Computed values

Crystal; Symmetry; Case; Method; Remark; Volume per atom [A^3/atom]; experiment
Au3POSe3; Cm, no. 8; -; r²SCAN; -; 24.7; -
radium iridium platinum oxide (RaIrPtO6); P312, no. 149; -; r²SCAN; doubtful; 16.0; -
Al2Cu3 intermetallic; R-3m, no. 166; -; HSEsol; -; 13.1; -
Pd4Al intermetallic; I4/m, no. 87; -; r²SCAN; -; 14.7; -
MoZr2Se3Te3; P3m1; -; rev-vdW-DF2; -; 25.2; -
ZrTi2Pt; Ama2; -; MACE-MPA-0 (machine-learned potential); -; 17.5; -
Nb5Pd2 intermetallic; I4/mmm, no. 139; -; r²SCAN; -; 17.1; -
potassium thallium gold iodide (KTlAu2I4); I222, no. 23; under biaxial strain of -2.4% in the (010) plane; GGA-PBEsol; -; 35.6; -
LaFeSi3; I4mm; -1.5% uniaxial strain along [110]; MACE-MPA-0 (machine-learned potential); -; 17.0; -
rubidium thallium iodide (RbTl3I4); Cmmm, no. 65; -; WC; -; 42.4; -
V3Si4Ge2; C2, no. 5; -; r²SCAN; -; 13.1; -
Mo4Ag intermetallic; I4/m, no. 87; -; BEEF-vdW; -; 16.4; -
LiTlO; P63mc; -; r2SCAN+D3(BJ); -; 16.1; -
sulfur (S); P21/c, no. 14; external pressure of 3 GPa; r2SCAN+D3(BJ); -; 21.5; S (Fddd) at ambient pressure: volume 25.76 Å³/atom (298 K, diffraction)
NaCl-type mercury selenide; -; external pressure of 6 GPa; GGA-PBEsol; -; 21.4; HgSe (F-43m) at ambient pressure: volume 27.98 Å³/atom (diffraction)
strontium platinum germanide (SrPtGe2); R-3m, no. 166; -; DFT-LDA; -; 20.8; -